Calculations on CdPb4S4Se (space group R3m) (+0.75% uniaxial strain along [11-20]) with r2SCAN yield a mean atomic volume of 26 Å3/atom. With r2SCAN, we obtain for Pd4MnZr3 (space group P4/mmm, No. 123) a mean atomic volume of 17 Å3/atom. Calculations on Hf2SiGe3 (space group C2, No. 5) with r2SCAN yield a mean atomic volume of 17 Å3/atom. Calculations on CuLaGe (space group P-6m2, No. 187) with rVV10 yield a mean atomic volume of 23 Å3/atom. With r2SCAN, we obtain for Cu4Ag2Al9 (space group C2/m) a mean atomic volume of 15 Å3/atom. With PET-MAD-S 1.6 (machine-learned potential), we obtain for GaNbHfC (space group Pm, No. 6) a mean atomic volume of 15 Å3/atom. Calculations on Ga2Al4AsBi5 (space group P3m1, No. 156) with r2SCAN yield a mean atomic volume of 30 Å3/atom. Calculations on PdSi (space group Pm-3m) (at 3 GPa) with PBEsol yield a mean atomic volume of 14 Å3/atom. When PdSi (Pnma) at ambient pressure is measured, the volume is 14.65 Å³/atom (diffraction). Calculations on TiZr2HfS8 (space group C222, No. 21) with MS1 yield a mean atomic volume of 24 Å3/atom. With SevenNet-0 (machine-learned potential), we obtain for In2AsBi (space group I-42d) a mean atomic volume of 35 Å3/atom. With SG4, we obtain for Sn4S3Te (space group Cmmm) a mean atomic volume of 25 Å3/atom. Calculations on NaSbO3 (space group Cmcm) (-2% uniaxial strain along [010]) with r2SCAN yield a mean atomic volume of 11 Å3/atom. Measurements on unstrained NaSbO3 (R-3) find a volume of 12.92 Å³/atom (diffraction). Calculations on C10H22Cl4Se2Sn (space group C2/c) (at 2 GPa) with r²SCAN+D3(BJ) yield a mean atomic volume of 10 Å3/atom. When C10H22Cl4Se2Sn (C2/c) at ambient pressure is measured, the volume is 11.67 Å³/atom (120 K, diffraction). Calculations on Cs2ZrI6 (space group Fm-3m) with PBEsol yield a mean atomic volume of 43 Å3/atom. Calculations on beta-NaFeO2-type ZnGeN2 with r2SCAN yield a mean atomic volume of 11 Å3/atom. In experiments on it, the volume is 11.40 Å³/atom (diffraction). With MACE-MPA-0 (machine-learned potential), we obtain for SnCu4Pd (space group F-43m, No. 216) a mean atomic volume of 14 Å3/atom. With PBEsol, we obtain for Al5YB2N8 (space group P3m1, No. 156) a mean atomic volume of 10 Å3/atom. Calculations on CoVGe2 (space group P4/nmm, No. 129) ((001) biaxial strain, ε = +0.5%) with HISS yield a mean atomic volume of 13 Å3/atom. With PBEsol, we obtain for TaNbRu3Co3 (space group P-4m2) a mean atomic volume of 13 Å3/atom. Calculations on Ga2Nb3 (space group P4/mbm, No. 127) with PBEsol yield a mean atomic volume of 16 Å3/atom. Experimentally, Ga2Nb3 (P4/mbm) has a volume of 16.77 Å³/atom (diffraction). With SOGGA, we obtain for VZrHfN2 (space group Cm, No. 8) a mean atomic volume of 12 Å3/atom. With rev-vdW-DF2, we obtain for Fe8S4TeSe3 (space group I4mm) (+2.4% uniaxial strain along [100]) a mean atomic volume of 18 Å3/atom. Calculations on HfIn2MgO6 (space group R-3, No. 148) with HSE06 yield a mean atomic volume of 12 Å3/atom. With r2SCAN, we obtain for Pd6NbTa (space group P-6m2, No. 187) ((11-20) biaxial strain, ε = -2%) a mean atomic volume of 15 Å3/atom.